{"compound": "rutile (titanium dioxide)", "method": "HSEsol", "theoretical E_gap [eV]": 3.35, "experimental value": "band gap = 3.0 eV (rutile, bulk)"}
{"compound": "TaMoIr4Co2", "space_group": "#6", "system": "1 + 1 superlattice", "method": "PET-OMat-S (machine-learned potential)", "Voigt–Reuss–Hill shear modulus [GPa]": 154.6, "aggregate Young's modulus Y (VRH) [GPa]": 392.7, "highest Γ-point phonon frequency of the simulation cell [1/cm]": 229.7, "Poisson's ratio from the Hill-averaged bulk and shear moduli": 0.270, "aggregate compressional wave velocity VP [km s⁻¹]": 5.335, "aggregate shear-wave velocity VS [km s⁻¹]": 2.994}
{"compound": "LuScCu2Si2", "space_group": "#164", "system": "1 + 1 superlattice", "method": "r2SCAN meta-GGA", "formation enthalpy [eV per atom]": -0.68}
{"compound": "ScAlTe2", "space_group": "#187", "system": "2 + 2 superlattice", "method": "PET-OMat-S (machine-learned potential)", "mean atomic volume [Å³ per atom]": 26.3}
{"compound": "InCrFBr2", "space_group": "#123", "method": "DFT (PBEsol)", "theoretical E_gap [eV]": 0.00}
{"compound": "NbSeTe", "system": "sheet, two layers, parallel, Se over a hollow", "method": "DFT-LDA", "electronic DOS in a window of about ±0.2 eV centered on the Fermi energy [states/eV per atom]": 0.991}
{"compound": "SmOBr (samarium oxybromide)", "space_group": "#129", "method": "rev-vdW-DF2+SOC", "net spin moment [μB/atom]": 1.65}
{"compound": "TaWRu4In2", "space_group": "#164", "system": "3 + 3 superlattice", "method": "r2SCAN meta-GGA", "formation enthalpy [eV per atom]": -0.16}
{"compound": "Ti2In", "space_group": "#63", "method": "LAK", "remark": "doubtful: it includes the strain energy of another functional's geometry", "formation enthalpy [eV per atom]": -0.12}
{"compound": "Ca2MgBeSb2H2", "space_group": "P3m1", "system": "1 + 1 superlattice", "method": "DFT (PBEsol)", "hole conductivity effective mass (directional harmonic mean) [mₑ]": 0.434, "Voigt–Reuss–Hill shear modulus [GPa]": 26.69, "aggregate Young's modulus Y (VRH) [GPa]": 66.77, "C11 [GPa]": 97.46, "C12 [GPa]": 37.98, "C13 [GPa]": 25.48}
{"compound": "ZnCN2 (zinc cyanamide)", "space_group": "#166", "method": "PET-OMAD-S (machine-learned potential)", "mean atomic volume [Å³ per atom]": 10.5, "experimental value": "ZnCN2 (I-42d): volume = 13.16 Å³/atom (293 K, diffraction)"}
{"compound": "RuC2", "space_group": "Pmmn", "method": "r2SCAN meta-GGA", "electronic DOS in a window of about ±0.4 eV centered on the Fermi energy [states/eV per atom]": 0.537}